Computed values

Within r2SCAN+rVV10, CrRuO5 (P-1) is found to have a net magnetization of 0.14 Bohr magnetons per atom.

an OsTaC(001) slab (P4/nmm) was studied in r2SCAN meta-GGA, where its workfunction equals 2.93 eV.

VN (P-43m) (no spin) was studied in r2SCAN meta-GGA, where its ρ equals 6.26 g cm⁻³, its cohesive energy per atom equals 5.91 eV/atom and its N(EF) equals 0.604 per eV per atom. When VN (Fm-3m) is measured, the cohesive energy is 293 kcal/mol, or 6.35 eV per atom. When VN (fcc, Fm-3m) is measured, the density is 6.18 g/cm³ (from lattice parameter).

Within r2SCAN meta-GGA, TiMg2O4 (P1) is found to have a volume per atom of 10.7 Å³ per atom.

RuTa2O7 (Pnna) was studied in r2SCAN+rVV10, where its maximum local moment m_max equals 1.06 μB, its magnetisation μ0M equals 0.00 T and its energy advantage of parallel spin alignment over the best alternative arrangement equals -19 meV per magnetic atom.

Within r2SCAN+U, WCrMn2O6 (P1) is found to have a shear elastic modulus of 58 GPa and a Young's modulus (Y) of 155 GPa.

Within r2SCAN meta-GGA, Hf3V8Cr (P-4m2) is found to have a ρ of 8.57 g cm⁻³, an energy above the convex hull of competing phases of 76 meV/atom, a cohesive energy per atom of 4.92 eV/atom and a N(EF) of 1.33 per eV per atom.

Within DFT (PBEsol), Nb5CrO6 (P4/mmm) is found to have a ΔHf of -2.01 eV/atom.

SnCrF7 (P21/c) was studied in r2SCAN+U+rVV10, where its volume per atom equals 11.8 Å³ per atom.

Tc2Fe2Zn2O9 (P-3c1) was studied in r2SCAN meta-GGA, where its maximum local moment m_max equals 3.74 μB, its magnetisation μ0M equals 0.00 T and its energy advantage of parallel spin alignment over the best alternative arrangement equals -324 meV per magnetic atom.

Within r2SCAN+U, spinel Cr2CdO4 (Fd-3m) is found to have a volume per atom of 11.5 Å³ per atom. Measurements on it find a volume of 11.34 Å³/atom (diffraction).

Ga3ScO3 (P21/m) was studied in r2SCAN meta-GGA, where its ρ equals 5.29 g cm⁻³, its energy above the convex hull of competing phases equals 193 meV/atom, its cohesive energy per atom equals 4.95 eV/atom and its N(EF) equals 0.12 per eV per atom.

Within r2SCAN meta-GGA, BeFe8B15 (P1) is found to have a ρ of 5.97 g cm⁻³, an energy above the convex hull of competing phases of 105 meV/atom, a cohesive energy per atom of 5.69 eV/atom and a N(EF) of 0.36 per eV per atom.

Within r2SCAN meta-GGA, VMg4O5 (R-3m) is found to have a bulk modulus K of 168 GPa.

Within r2SCAN+rVV10, Ac2O2Se (P63/mmc) is found to have a calculated energy gap of 2.55 eV.

Within the learned potential PET-OMATPES, at its own relaxed structure and not DFT's, CrScBa2N4 (C2/m) is found to have a MLIP-relaxed volume of 17.92 Å³ per atom, a formation energy from a machine learning potential at its own optimized geometries of -1.197 eV/atom and a machine-learned force field energy above the hull of competing phases at MLFF-optimised geometries of 169 meV/atom.

Within r2SCAN meta-GGA, Ir4Bi3CeO14 (R-3m) is found to have a shear elastic modulus of 85 GPa and a Young's modulus (Y) of 223 GPa.

NbSrO2 (I4/mmm) was studied in r2SCAN meta-GGA, where its magnetisation μ0M equals 0.00 T, its unsigned degree of spin polarisation at EF equals 0.00 % and its energy advantage of parallel spin alignment over the best alternative arrangement equals -7 meV per magnetic atom.

Within r2SCAN meta-GGA, Ti2V3N5 (C2/m) is found to have a volume per atom of 9.2 Å³ per atom.

Within r2SCAN+U, a Fe2MnNi3O8(110) slab (Imma) is found to have a valence band maximum below the vacuum level of 5.72 eV.

Mo2Ta2C3 (R-3m) was studied in r2SCAN meta-GGA, where its net magnetization equals 0.00 Bohr magnetons per atom.

Within r2SCAN+rVV10, Ni2Mn (Immm) is found to have a ΔHf of -0.13 eV/atom.

Co6Si2B (P-62m) was studied in r2SCAN meta-GGA, where its ΔHf equals -0.24 eV/atom.

Hf3AlN5 (Cmcm) was studied in r2SCAN meta-GGA, where its ΔHf equals -1.72 eV/atom.

SrAlO5As (C2/c) was studied in r2SCAN+rVV10, where its calculated minimum vertical gap between the valence and conduction bands equals 3.80 eV.

AsSeS (C2/m) was studied in HSE06 hybrid DFT, where its calculated minimum vertical gap between the valence and conduction bands equals 0.91 eV and its bandgap calculated with spin–orbit coupling (SOC) equals 0.54 eV.

Within r2SCAN+rVV10, CoBiYS5 (P-1) (non-spin-polarized) is found to have a ΔHf of -1.01 eV/atom.

NiMn4Si5 (P212121) was studied in r2SCAN meta-GGA, where its bulk modulus K equals 175 GPa.

Within r2SCANh, TcTaLaO6 (F-43m) is found to have a net magnetization of 0.00 Bohr magnetons per atom.

Within r2SCAN meta-GGA, MgSi5 (P31m) is found to have a net magnetization of 0.00 Bohr magnetons per atom.

GaCuMnLi (F-43m) was studied in r2SCAN meta-GGA, where its volume per atom equals 13.2 Å³ per atom.

Within r2SCAN meta-GGA, AuWNbTi (P4/nmm) is found to have a ρ of 12.84 g cm⁻³, an energy above the convex hull of competing phases of 103 meV/atom, a cohesive energy per atom of 5.79 eV/atom and a N(EF) of 0.95 per eV per atom.